DFT results

## GaAl2Sb3 [P3m1, trigonal], (11-20) surface, thickness t = 8.7 Å
WC results
ionisation energy: 4.67 eV

## Janus PtSSe [P3m1, trigonal]
DFT-PBE results
Fermi velocity averaged over the Fermi surface: 4.033 10⁵ m/s

## zinc blende BP [F-43m, cubic], (110) surface, thickness t = 19.2 Å
hybrid DFT (HSE06) results
computed direct gap E_g,dir: 2.266 eV
measured: BP (F-43m): smallest direct gap 4.25 eV (film, photo- and electroreflectance)

## PrFe2GaSb [I4mm, tetragonal], (100) surface, thickness t = 4.1 Å
DFT (LDA) results
remark: doubtful
vacuum work function: 4.28 eV